Computed values

Q: What does DFT-PBE give for the (10-12) surface of delta′-NbN (P63/mmc)?
A: The work function is 3.44 eV.
In the lab, NbN (phase not stated) shows a work function of 3.92 eV.

Task: estimate the DFT-PBE result for Th₂N₂Te (P3̄m1) (compare: structure).
Answer: V_atom (PBE) 22.02 Å^3/atom and formation energy ΔEf at the Perdew–Burke–Ernzerhof level -1.729 eV atom⁻¹
Measurements on Th2N2Te (I4/mmm) find a volume of 21.81 Å³/atom (diffraction).

Q: What does DFT-PBE give for NbRh (Pmma)?
A: The ρ is 10.19 g/cm3, the energy relative to competing phases is 21 meV per atom, the cohesive energy of the solid is 6.76 eV atom⁻¹ and the total density of states (TDOS) at EF is 1.01 per eV per atom.

Task: estimate the DFT-PBE result for RbAu₅Sn₄ (P3̄m1).
Answer: ρ 9.60 g/cm3, energy relative to competing phases 63 meV per atom, cohesive energy of the solid 3.05 eV atom⁻¹ and total density of states (TDOS) at EF 0.33 per eV per atom

Q: What does DFT-r2SCAN give for Os₃IrB₄ (P6̄m2)?
A: The formation energy per atom is -0.25 eV atom⁻¹.

Q: What does DFT-r2SCAN give for LuCr₂Si₂ (I4/mmm)?
A: The maximum atomic magnetic moment μ_max is 2.73 μB, the saturation magnetisation μ_0M_s is 0.00 T, the Fermi-level spin polarization magnitude is 0.0 % and the lowest energy among non-FM spin configurations, referenced to FM is -349 meV per magnetic atom.

Task: estimate the RPBE result for a (001)-oriented surface of Pd₅CdP (P4/mmm).
Answer: hydrogen adsorption energy calculated with the RPBE functional -0.28 eV

Q: What does DFT-PBE give for Ca₂LaPt (Pnma)?
A: The magnetization M is 0.00 μ_B/atom.

Task: estimate the DFT-r2SCAN result for AcPd2Ga (Pnma).
Answer: average volume per atom 21.1 Å^3/atom

Q: What does DFT-r2SCAN give for AgTe3 (Im-3m)?
A: The formation energy per atom is -0.01 eV atom⁻¹.

Task: estimate the r2SCAN+rVV10 result for 6R-tantalum diselenide (R3m).
Answer: formation energy per atom -0.93 eV atom⁻¹

Task: estimate the DFT-r2SCAN result for ThCoSi₃ (I4mm).
Answer: average volume per atom 16.3 Å^3/atom

Q: What does DFT-r2SCAN give for ordered Cd₀.₂₅Zn₀.₇₅Se (P4̄3m)?
A: The ε∞ (r2SCAN) is 6.48.

Task: estimate the DFT code (PBEsol) result for Si: silicon with 1 B added and 3 Si removed, structure 5f175b.
Answer: ΔE vs. initial structure -1.65 eV

Task: estimate the DFT-PBE result for a (112̄1)-oriented surface of AcSi₂ (P6/mmm).
Answer: work function 3.01 eV

Q: What does DFT-HSE06 give for tetragonal potassium bifluoride?
A: The theoretical minimum vertical gap between the valence and conduction bands is 9.53 eV.

Task: estimate the DFT-HSE06 result for zinc hexafluorotitanate (ZnTiF₆) (R3̄).
Answer: theoretical minimum vertical gap between the valence and conduction bands 6.53 eV

Q: What does HSE06 multiphonon and radiative capture in SRH statistics give for Hg in 400 nm of Ga16In20N36, doped to 1e18 cm⁻³?
A: The log10 SRH carrier lifetime is -8.87 s.

Q: What does DFT-r2SCAN give for YNiCd (P6̄2m)?
A: The ρ is 7.28 g/cm3, the cohesive energy of the solid is 3.63 eV atom⁻¹ and the total density of states (TDOS) at EF is 0.819 per eV per atom.

Task: estimate the r2SCAN+rVV10 result for the (001) surface of SrZrPt2 (Pmmn).
Answer: work function 2.43 eV

Q: What does DFT-r2SCAN give for Na₂EuO₂ (P3̄m1)?
A: The formation energy per atom is -1.97 eV atom⁻¹.

Q: What does r2SCAN+rVV10 give for manganese(III) oxychloride (MnOCl) (P2₁/m)?
A: The exfoliation energy is 14.9 meV/Å².

Task: estimate the DFT-HSE06 result for BaMg₂Sb₂ (P3̄m1).
Answer: formation energy per atom -0.93 eV atom⁻¹

Q: What does DFT-r2SCAN give for RbNbB₂O₆ (Pmn2₁)?
A: The magnetization M is 0.00 μ_B/atom.

Task: estimate the DFT code (r2SCAN) result for Ge:Ga ([Ga] = 10^19.75 cm⁻³) grown at 800 °C.
Answer: log10 p (cm^-3) 19.75, acceptor binding energy 0.00847 eV and chemical-potential supersaturation -0.740 eV

Task: estimate the DFT-r2SCAN result for LaPb₂ (I4₁/amd).
Answer: magnetization M 0.00 μ_B/atom

Q: What does DFT-r2SCAN give for a (041)-oriented surface of CaPdH (Cmcm)?
A: The surface formation energy is 0.87 J/m2.

Task: estimate the r2SCAN+rVV10 result for the (001) surface of CsHf3H4Te2 (P4/mmm).
Answer: work function 2.25 eV

Q: What does VASP (PBEsol, Makov-Payne) give for 3-fold coordinated VO in HfO₂ for Δμ(O) = −2 eV?
A: The lattice relaxation energy for the first electron is 1.08 eV and the E_bind is 0.000 eV.

Q: What does our DFT code (r2SCAN) give for the 4H polytype of SiC containing 10^19.45 Al dopant atoms/cm³ after growth at 2200 °C in a 10^−1 bar hydrogen ambient with anion share 1 (remark: hydrogen from H2 or its compound with the anion, whichever gives it the lower chemical potential)?
A: The log10 p (cm^-3) is 18.70, the log₁₀ of the concentration of compensating charges in cm⁻³ is 14.28, the log₁₀ solid solubility (cm⁻³) is 20.65 and the chemical-potential supersaturation is -1.15 eV.

Q: What does r2SCAN+rVV10 give for a (110)-oriented surface of CoIrCl₆ (F222) (no spin)?
A: The surface formation energy is 0.46 J/m2.

Task: estimate the RPBE result for a (101)-oriented surface of MgCuGa (Imma) (remark: relaxed again to a volume 8% larger than its try's).
Answer: hydrogen adsorption energy calculated with the RPBE functional 0.13 eV, ΔE_ads(CH₃) at the RPBE level 1.10 eV and difference in adsorption energy (H minus CH₃) calculated with the RPBE functional -0.97 eV